Computed values

Within PBEsol, magnesium antimonide in C2/m, No. 12 is found to have a mean atomic volume of 25.8 Å³ per atom. Experiment gives Mg3Sb2 (P-3m1) a volume of 26.18 Å³/atom (diffraction).

Within PBE0@PBE, rutile GeO2 in P42/mnm (+4.5% biaxial strain in the (100) plane, other dimensions held) is found to have a calculated band-gap energy of 2.55 eV. Experiment gives unstrained GeO2 (rutile, P42/mnm) a band gap of 4.68 eV.

Ti4CN3 in Pm-3m, No. 221 was studied in PET-OMAD-S (machine-learned potential), where its isotropic aggregate VP equals 9.827 km/s, its transverse acoustic velocity vT in polycrystalline form equals 5.798 km/s and its θD from elastic constants equals 905.9 K.

Within PBEsol, Ti3AlC in Pm-3m is found to have a bulk modulus B0 of 163 GPa. In experiments on Ti3AlC (Pm-3m), the bulk modulus is 140.4 GPa (powder).

hcp rhenium in P63/mmc, No. 194 (+1.2% equibiaxial strain in (0001)) was studied in PBEsol (remark: without LO-TO splitting), where its top zone-centre optical mode equals 111 cm⁻¹.

Within rSCAN, HfPtSi in F-43m, No. 216 is found to have an electron band mass of 1.05 m_e.

Ba in Im-3m was studied in PBEsol, where its intrinsic resistivity at 300 K equals 30.3 μΩ cm. Experimentally, it has a resistivity of 34 μΩ cm (298 K).

altaite (lead telluride) (+1% equibiaxial strain in (001)) was studied in GW (G0W0@PBE), where its calculated minimum direct band gap equals 1.090 eV. When unstrained PbTe (rocksalt, Fm-3m) is measured, the smallest direct gap is 0.32 eV (300 K, direct).

rhombohedral germanium telluride (biaxially strained by +3% in the (11-20) plane, cell otherwise fixed) was studied in CHGNet 0.3.0 (machine-learned potential), where its lowest Γ-point phonon frequency excluding acoustic modes (imaginary reported as negative) equals 72.71 cm⁻¹.

RuPd in P4/mmm, No. 123 was studied in PW91, where its calculated band-gap energy equals 0.00 eV.

Within LDA, hexagonal close-packed technetium is found to have a mean atomic volume of 13.8 Å³ per atom. Experiment gives it a volume of 14.30 Å³/atom (diffraction).

Within PBEsol, zinc-blende ZnS in F-43m, No. 216 (+1.6% equibiaxial strain in (001)) is found to have an electron band mass of 0.17 m_e. In the lab, unstrained ZnS (cubic, F-43m) shows an electron mass of 0.34 m_e.

Within MACE-MPA-0 (machine-learned potential), NaCl-type scandium arsenide (remark: without LO-TO splitting) is found to have a top zone-centre optical mode of 221 cm⁻¹.

Within AM05, gallium tribromide in R-3c, No. 167 is found to have a calculated minimum direct band gap of 0.806 eV.

Within PET-OMat-S (machine-learned potential), Si2GeSn in P-4m2 (-0.5% biaxial strain in the (001) plane) is found to have an elastic strain energy of 0.413 meV/atom and an average in-plane stress (tensile positive) of -0.532 GPa.

lithium fluoride was studied in GW (G0W0@LDA), where its calculated band-gap energy equals 13.99 eV. As measured, it has a band gap of 14.0 eV (approximate value).